Simulation summary

## trigonal TaSiGe (space group P3112, No. 151)
HSE06 results
theoretical band gap: 0.00 eV
measured: TaSiGe (phase not stated): band gap 0 eV (metallic, no gap)

## tetragonal Ti2Co (space group I4/mmm, No. 139), under uniaxial strain of +2.4% in the [110] direction
r2SCAN-L results
theoretical band gap: 0.00 eV
measured: unstrained Ti2Co (Fd-3m): band gap 0 eV (a metal, no gap)

## orthorhombic BaYLiSe3 (space group Cmcm, No. 63)
HSE06 results
theoretical band gap: 2.34 eV

## Ru2FeAl (space group Fm-3m), -1.6% biaxial strain in the (110) plane
TM results
remark: not the ground state
theoretical band gap: 0.00 eV

## monoclinic RbTlIn2ICl3 (space group Pm, No. 6)
HSE06 results
theoretical band gap: 2.73 eV

## CuMg5 (space group P4/mmm)
HSE06 results
theoretical band gap: 0.00 eV

## A15 Mo3Si (space group Pm-3n), -3% uniaxial strain along [001]
r2SCAN results
theoretical band gap: 0.00 eV
measured: unstrained Mo3Si (Pm-3n): band gap 0 eV (a metal, no gap)

## rhombohedral ordered AlAs0.375Sb0.625 (space group R3m, No. 160), 12% unlike-species pairs, R3m ordering
PBEsol results
theoretical band gap: 0.38 eV

## rhombohedral ordered HgSe0.75Te0.25 (space group R3m, No. 160), biaxially strained by -2% in the (0001) plane
HSE06 results
theoretical band gap: 0.00 eV

## LiAgC2 (space group P-6m2)
PBEsol+D3(BJ) results
theoretical band gap: 0.85 eV

## orthorhombic PtCu3Al (space group Imm2, No. 44), [001], [100] shear strain component = +1.12%
HSE06 results
theoretical band gap: 0.00 eV

## trigonal In2TiCl6 (space group P-3m1, No. 164)
PBEsol results
theoretical band gap: 1.23 eV

## trigonal ordered WSe1.6Te0.4 (space group P3m1, No. 156)
r2SCAN results
theoretical band gap: 0.00 eV

## L12 TiPd3
HSEsol results
theoretical band gap: 0.00 eV

## orthorhombic Ga3BP4 (space group Amm2, No. 38)
HSE06 results
theoretical band gap: 1.59 eV

## rhombohedral PtAg (space group R-3m, No. 166)
vdW-DF-cx results
theoretical band gap: 0.00 eV

## monoclinic In4SiS4 (space group Cc, No. 9), under uniaxial strain of +1% in the [010] direction
PBEsol results
theoretical band gap: 0.61 eV

## orthorhombic ordered CaZn3Si0.5Ge0.5 (space group Amm2, No. 38)
SCAN results
theoretical band gap: 0.00 eV

## orthorhombic potassium metaaluminate
DD-r2SCANH results
theoretical band gap: 8.20 eV

## rhombohedral ZnGeP2 (zinc germanium diphosphide) (space group R3m, No. 160)
HSE06 results
theoretical band gap: 0.00 eV
measured: ZnGeP2 (chalcopyrite, I-42d): band gap 2.2 eV (0 K, direct)

## wurtz-stannite MgCu2SiSe4
HSE06 results
theoretical band gap: 2.13 eV

## cubic FeNi2Sb (space group Fm-3m, No. 225)
r2SCAN results
remark: not the ground state
theoretical band gap: 0.00 eV

## monoclinic YScTi4Co2 (space group Pm, No. 6), 5 GPa
LDA results
theoretical band gap: 0.00 eV

## trigonal Sc2C (discandium carbide) (space group P-3m1, No. 164), 8 GPa
AM05 results
theoretical band gap: 0.00 eV